formula	symmetry	system	experiment	functional	remark	largest atomic spin magnetic moment [Bohr magnetons]
CaLa2RuO6	P21/c	-	-	PBEsol	-	1.196
Ca2Nb2O7	#227	point defect Te_Ca, 1 in 8	-	PBEsol	doubtful: two programs disagree under PBEsol	0.470
inverse Heusler Fe2CoSi	#216	-	-	HSE03	-	3.001
InCrO3	Pnma	(100) surface, 10.7 Å film	-	r²SCAN	not the ground state	2.547
Eu2CoS2Te2O14	P-1	-	-	r²SCAN	doubtful	6.242
LiFeCl4	#82	(100) surface plane, 8.4 Å film	-	r²SCAN	-	3.907
NiSb2O6	#136	(100) surface plane, 7.0 Å film	-	r²SCAN	-	1.683
double perovskite CaHe2ZrF6	-	point defect V_Ca×, 40-atom cell	-	PBEsol	doubtful: the cell's symmetry or starting geometry may have kept it from a lower structure	0.238
PrPd2Si2	#139	point defect Li_Pd, 25% Li	-	PBEsol	not the ground state	1.942
Ga14PbAl10N25	#1	-	-	LDA	-	0.125
K2MnSe2	#72	-	-	r²SCAN	not the ground state	4.428
Ag2MnCr2S6	#12	-	-	HLE16	-	3.949
Cs2LiCrI6	#164	-	-	r2SCAN+rVV10	-	3.195
MnIrCl6	#5	-	-	r2SCAN+rVV10	-	4.065
MgSiO3 ilmenite	-	point defect Hf_Mg, 1 in 14	-	PBEsol	doubtful: differences from other cells or methods may come from unequal k-meshes, smearings or other settings	0.729
PuO2	#225	-	-	r²SCAN	-	4.203
GdZnPO	R-3m	(11-20) surface, 5.8 Å film	-	HSE06	-	6.853
NpI3	Cmcm	sheet, 2 layers	-	rVV10	-	3.846
ReGe11N12O6	#1	-	-	r²SCAN	-	0.444
ScVO3	#62	(001) surface plane, 7.5 Å film	-	HSE06	-	1.624
Hf3ZrO8	I-42m	Nb substituting for Hf (site 2 of 2), 1 in 12	-	HSE06	doubtful: differences from other cells or methods may come from unequal k-meshes, smearings or other settings	0.571
Co4ZnGa3	#166	(11-20) surface plane, 6.0 Å film	-	HISS	-	1.806
Nb3ReSe8	#8	2D form, 1 layer	-	mBEEF	-	0.479
K3FeO2	#92	-	-	PBEsol	-	2.498
CsKNaUCl6	#216	-	-	HISS	-	2.690
KGeVCl6	#149	(11-20) surface plane, 9.8 Å film	-	HSE06	doubtful: the result may have an error that comes from the set-up or the analysis	1.816
KLiMnCl6	#149	-	-	r²SCAN	-	2.995
ordered Ba0.5Sr0.5CuSF	#99	point defect V_F×, 32-atom cell	-	PBEsol	-	0.029
Si2CN4	#7	vanadium replacing Si, 1 in 8	-	HSE06	doubtful: two programs disagree under PBEsol	0.968
SrCoO6At	#149	point defect O_i×, 27-atom cell	-	DD-RSH-CAM	doubtful: differences from other cells or methods may come from unequal k-meshes, smearings or other settings	1.489
La2Ni2O5	C2/c	-	-	BEEF-vdW	doubtful: the moment doesn't fit the electron count, so bands are partly filled on this k-mesh	1.313
NiWO4	P2/c	-	ordered moment 2.25 μB (for Ni, by neutron diffraction, on a single crystal)	TM	not the ground state	1.621